At the OFR2 level, monoclinic SbTeSe$_3$ (space group P2$_1$/m, monoclinic) (at 6 GPa) shows a volume per atom of 24.2 Å^3/atom.

According to HSE, rhombohedral CoCsS$_2$ (space group R3m, rhombohedral) has a volume per atom of 20.7 Å^3/atom.

According to MACE-MPA-0 (machine-learned potential), monoclinic Ga$_2$Li$_2$S$_3$Te (space group C2, monoclinic) has a volume per atom of 22.8 Å^3/atom.

According to MACE-MPA-0 (machine-learned potential), monoclinic InRbAs (space group C2/m, monoclinic) has a volume per atom of 34.1 Å^3/atom.

At the HSE06+D3(BJ) level, triclinic C$_6$Al$_2$Cl$_{10}$N$_2$S$_4$ (space group P-1, triclinic) (at 0.5 GPa) shows a volume per atom of 20.9 Å^3/atom. As measured, C6Al2Cl10N2S4 (P-1) at ambient pressure has a volume of 22.63 Å³/atom (293 K, diffraction).

At the mBEEF level, bcc Sn (space group Im-3m, cubic) shows a volume per atom of 25.8 Å^3/atom. Experimentally, Sn (I41/amd) has a volume of 27.05 Å³/atom (diffraction).

According to r²SCAN, monoclinic Pb$_2$SrBaS$_4$ (space group P2/m, monoclinic) has a volume per atom of 28.6 Å^3/atom.

At the DFT-LDA level, Sr2Ca2Sb2S (space group I4/mmm) shows a volume per atom of 30.8 Å^3/atom.